Computed values

Cu2SiS3 [Cmc21], +1% uniaxial strain along [100]; DFT-PBEsol; volume: 17.1 A^3/atom
HfO2 [Pca21], -3% biaxial strain in the (001) plane; DFT-r2SCAN; volume: 10.7 A^3/atom; vs experiment: unstrained HfO2 (P21/c): volume 11.53 Å³/atom (diffraction)
ZnRu₃V₂ [P4/mmm, No. 123], under uniaxial strain of -2.4% in the [001] direction; HSE12; volume: 13.1 A^3/atom
ordered Zn₀.₅Hg₀.₅Te [P3m1, No. 156], -3% equibiaxial strain in (112̄0); DFT-HSE06; volume: 31.2 A^3/atom